First-principles data

Task: estimate the PBEsol result for Zn2HfSnO6 (010) (P21/c) (8.0 Å film).
Answer: VBM depth below vacuum 6.55 eV

Task: estimate the HSEsol result for a sheet of SnSb2Te4 (R-3m) (2 layers).
Answer: VBM depth below vacuum 4.96 eV

Q: What does PBEsol give for a (110) film of BaTe (about 10 Å thick, with Sr for the outermost Ba)?
A: The VBM depth below vacuum is 4.36 eV.

Q: What does PBE give for cuprite Cu2O (111) (9.8 Å film)?
A: The VBM depth below vacuum is 4.81 eV.
Experiment gives the (111) surface of Cu2O (Pn-3m) an ionisation energy of 5.54 eV (cuprite, simple cubic, (111) face, 300 K, photoemission with 6 eV laser light).

Q: What does PBE give for InSb (110) (7.0 Å film)?
A: The VBM depth below vacuum is 4.60 eV.
In the lab, the (110) surface of InSb (F-43m) shows an ionisation energy of 4.77 eV (single crystal, (110) face, 300 K, p-type, 5e14 cm-3, photoelectric emission).

Q: What does PBEsol give for ordered Cd0.5Hg0.5Se0.5Te0.5 (11-20) (R3m) (8.9 Å film)?
A: The VBM depth below vacuum is 5.27 eV.

Task: estimate the r2SCAN result for the (100) surface of Lu4S5O (C2) (19.6 Å film).
Answer: VBM depth below vacuum 5.82 eV

Q: What does PBE give for the (010) surface of Lu2YN3 (Immm) (7.2 Å film)?
A: The VBM depth below vacuum is 3.14 eV.

Task: estimate the HSE06@PBE result for the (10-10) surface of wurtzite MgO (P63mc) (14.3 Å film).
Answer: VBM depth below vacuum 6.73 eV
As measured, MgO (Fm-3m) has an ionisation energy of 9.1 eV (UPS).

Q: What does PBE give for MgPb4SnS6 (110) (P2/m) (10.8 Å film)?
A: The VBM depth below vacuum is 4.64 eV.

Q: What does rVV10 give for a sheet of ordered Mo0.75W0.25SSe (R3m) (2 layers) (remark: doubtful)?
A: The VBM depth below vacuum is 4.60 eV.

Q: What does r2SCAN+D3(BJ) give for a sheet of γ-GaSe (R3m) (2 layers)?
A: The VBM depth below vacuum is 5.74 eV.
When GaSe (phase not stated) is measured, the ionisation energy is 5.4 eV.

Task: estimate the MS2 result for GaP (110) (7.7 Å film).
Answer: VBM depth below vacuum 5.63 eV
Experimentally, it has an ionisation energy of 6.01 eV ((110) face).

Q: What does PBEsol+D3(BJ) give for the (100) surface of KCuS2 (Cmcm) (8.1 Å film)?
A: The VBM depth below vacuum is 4.56 eV.

Q: What does rSCAN give for CuPt-ordered In0.5Ga0.5P (11-20) (8.0 Å film)?
A: The VBM depth below vacuum is 5.62 eV.

Task: estimate the PBE+D3(BJ) result for GaAs (110) (8.0 Å film).
Answer: VBM depth below vacuum 4.91 eV
Experiment gives the (110) surface of GaAs (F-43m) an ionisation energy of 5.5 eV (zinc blende, single crystal, (110) face, cleaved in UHV).